{"formula": "FeRh2In3", "sg": "P4/mmm", "xc": "optB86b-vdW", "remark": "not the ground state", "volume [Å³ per atom]": 16.4}
{"formula": "LaCo₂B₂", "sg": "I4/mmm, #139", "xc": "PET-OMat-S (machine-learned potential)", "volume [Å³ per atom]": 13.2}
{"formula": "Cs₅AuO₂Te", "sg": "P4/mmm, #123", "case": "ε_[001] = -0.75%, uniaxial", "xc": "hybrid DFT (HSE06)", "volume [Å³ per atom]": 39.3}
{"formula": "SeO2", "sg": "Pmc21", "case": "at 2 GPa", "xc": "rev-vdW-DF2", "volume [Å³ per atom]": 13.3, "measured": "SeO2 (P42/mbc) at ambient pressure: volume = 14.75 Å³/atom (286 K, diffraction)"}
{"formula": "Ge₂CdO₂I₂", "sg": "C2/m, #12", "xc": "rVV10", "volume [Å³ per atom]": 23.9}
{"formula": "Al₃PO₇", "sg": "R3m, #160", "xc": "DFT-PBEsol", "volume [Å³ per atom]": 10.2}
{"formula": "RuAl₂", "sg": "Pnma, #62", "xc": "r2SCAN+SOC", "volume [Å³ per atom]": 13.8}
{"formula": "Cs₃TaSe₄", "sg": "I4̄2m, #121", "xc": "DFT (r2SCAN)", "volume [Å³ per atom]": 51.4}
{"formula": "C2H2N2O", "sg": "Pnma", "xc": "rVV10", "remark": "doubtful: it relaxed to a cell whose proportions differ from the given one's by over 8%", "volume [Å³ per atom]": 10.7}
{"formula": "Sc3S", "sg": "Cmcm", "case": "+1.5% uniaxial strain along [010]", "xc": "MACE-MPA-0 (machine-learned potential)", "volume [Å³ per atom]": 20.4}
{"formula": "NbMo₂S₃Se₃", "sg": "P3m1, #156", "case": "ε_[11̄00] = -0.5%, uniaxial", "xc": "r2SCAN+D3(BJ)", "volume [Å³ per atom]": 19.5}
{"formula": "YFe₂C₆", "sg": "P3̄1m, #162", "xc": "SCAN+rVV10", "remark": "doubtful: the cell's symmetry or starting geometry may have kept it from a lower structure", "volume [Å³ per atom]": 12.3}